According to GGA-PBEsol, the (11-20) surface of RbK5P2 (space group P3m1) (5.7 Å film) has a surface energy γ of 0.17 J m⁻². According to GGA-PBEsol, TiRhPtAu (space group I-4m2) has a mean atomic volume of 15.0 Å3/atom. According to GGA-PBEsol, molybdenum-site chromium (Cr<sub>Mo</sub>) (next to 6 Se) in a sheet of NbMo<sub>2</sub>Se<sub>4</sub>Te<sub>2</sub> (1 of 6 replaced) (remark: doubtful: the cells may differ in a second way, such as a distortion that only some of them made, so their differences needn't come from the stated change) has a work function of 5.09 eV. At the rMS-RPBEl level, a neutral vacancy on the palladium sublattice (V<sub>Pd</sub>) (site 3 of 4) in MgTi<sub>2</sub>Pd<sub>9</sub> (space group P4/mmm, #123) (48-atom supercell, referenced to the pure elements) (remark: doubtful: it includes the strain energy of another functional's geometry) shows a ΔE<sub>f</sub> of 2.06 eV. At the optB88-vdW level, the (110) facet of TiHfCN (space group P4/mmm, #123) (thickness t = 8.8 Å) shows a DOS near E<sub>F</sub> (about ±0.2 eV) of 0.240 states/eV per atom. According to HSE12s, In substituting for Zn (6-fold site) in Zn2VO4 (space group Imma) (1 in 8) has a theoretical ε(lowest unoccupied) − ε(highest occupied) of 0.000 eV, a total magnetization of the cell of 5 Bohr magnetons and a highest spin moment of any atom of 1.071 Bohr magnetons. According to rev-vdW-DF2, Ti<sub>2</sub>Te (space group I4/mmm, #139) has a DOS near E<sub>F</sub> (about ±0.4 eV) of 0.922 states/eV per atom. At the r²SCAN+D3(BJ) level, germanium-site rhodium (Rh<sub>Ge</sub>) in LiNbO3-type zinc metagermanate (x_Rh = 12.5%) shows a theoretical max. energy gap near E<sub>F</sub> of 1.723 eV and a theoretical ε(lowest unoccupied) − ε(highest occupied) of 0.292 eV. According to r²SCAN+rVV10, Rb<sub>2</sub>ZrCl<sub>4</sub>Br<sub>2</sub> (space group I4/m, #87) (remark: doubtful: it includes the strain energy of another functional's geometry) has an E<sub>form</sub> of -2.23 eV atom⁻¹. At the vdW-DF3-opt1 level, the (10-10) facet of LaPdAg<sub>2</sub>In<sub>4</sub> (space group R-3m, #166) (thickness t = 6.7 Å) shows a work function of 4.13 eV. According to MACE-MPA-0 (machine-learned potential), the (110) surface of Mn4Co3Ni (space group P4/mmm) (6.0 Å film) has a surface energy γ of 1.95 J m⁻². According to DFT-LDA, the (001) surface of SrPb2F6 (space group Immm) (18.6 Å film) has a CBM depth below vacuum of 2.59 eV. At the M06-SX level, sulfur-site arsenic (As<sub>S</sub>) (site 3 of 5) in Mg<sub>3</sub>Cd<sub>3</sub>S<sub>5</sub>Te (space group Cm, #8) (1 of 15 replaced) shows a theoretical max. energy gap near E<sub>F</sub> of 1.515 eV and a highest spin moment of any atom of 0.305 Bohr magnetons. According to r²SCAN, La<sub>2</sub>Rh<sub>3</sub>AuGa<sub>4</sub> (space group P-4m2, #115) has a DOS near E<sub>F</sub> (about ±0.4 eV) of 0.706 states/eV per atom. According to HSE, the (100) facet of copper germanium sulphide (space group Imm2, #44) (thickness t = 3.7 Å) has a theoretical lowest direct band-gap energy E<sub>dir</sub> of 1.932 eV. Experiment gives bulk Cu2GeS3 (Cc) a band gap of 1.59 eV (exciton photoluminescence). At the TASK level, a (001)-cut slab of Mn<sub>4</sub>Al<sub>3</sub> (around 10 Å thick, {100} surface in the parent cubic setting, substitutional Ga on the outermost Al sites) shows a DOS near E<sub>F</sub> (about ±0.2 eV) of 0.422 states/eV per atom, a spin polarization P close to the Fermi level of -7.22 % and a highest spin moment of any atom of 3.282 Bohr magnetons. According to PBEsol+DMFT, platinum-site gallium (Ga<sub>Pt</sub>) in L12-ordered CoPt<sub>3</sub> (x_Ga = 4.17%) has a maximum dynamically screened moment of a d shell in the paramagnetic state of 1.643 Bohr magnetons and an instantaneous d-shell moment (maximum over sites) of 1.924 Bohr magnetons. According to PET-OMAD-S (machine-learned potential), ZrTi<sub>6</sub>Sn<sub>3</sub>Si (space group R3m, #160) has a bulk modulus B of 115 GPa. At the GGA-PBEsol level, AgGaOS (space group P2<sub>1</sub>/c, #14) shows a shortest interatomic distance d<sub>min</sub> of 1.865 Å. According to HSE, the (110) surface of Hf3Co2Cu (space group P4/mmm) (8.9 Å film) (remark: doubtful: it includes the strain energy of another functional's geometry) has a surface energy γ of 1.64 J m⁻². At the HISS level, Hf<sub>2</sub>Mo<sub>3</sub>Si<sub>4</sub> (space group P2<sub>1</sub>/c, #14) shows a theoretical band-gap energy of 0.00 eV. According to r²SCAN-L, a neutral aluminum-on-copper antisite defect (Al<sub>Cu</sub>) (site 1 of 5) in Ca<sub>2</sub>Cu<sub>7</sub>Al<sub>3</sub> (space group P2/m, #10) (24-atom supercell, referenced to the pure elements) (remark: doubtful: it includes the strain energy of another functional's geometry) has a ΔE<sub>f</sub> of -0.41 eV. According to HSE12, silicon-site chromium (Cr<sub>Si</sub>) in CoNiSi (space group Pnma, #62) (1 of 8 replaced) (remark: doubtful: the average over energy may be far from the value at the Fermi level itself, and can even change the other way) has a DOS near E<sub>F</sub> (about ±0.4 eV) of 0.303 states/eV per atom. According to DFT-LDA, silicon-site aluminum (Al<sub>Si</sub>) (site 4 of 5) in GeSi<sub>5</sub>C<sub>6</sub> (space group Cm, #8) (x_Al = 10%) has a DOS near E<sub>F</sub> (about ±0.4 eV) of 0.049 states/eV per atom.